First-principles data

| Crystal | Symmetry | System | Theory | Calculated VBM–CBM gap [eV] | lab value |
|---|---|---|---|---|---|
| rhombohedral VTa<sub>2</sub>NbC<sub>4</sub> | R3m | (11-20) surface, 4.6-Å-thick slab | HISS | 0.00 | - |
| monoclinic ordered Cd<sub>0.5</sub>Zn<sub>0.5</sub>S<sub>0.5</sub>Se<sub>0.5</sub> | Pm | (010) surface, 6.0-Å-thick slab | DFT (PBEsol) | 2.10 | Cd0.5Zn0.5S0.5Se0.5 (wurtzite, P63mc): band gap = 2.45 eV (film, 300 K, optical transmission) |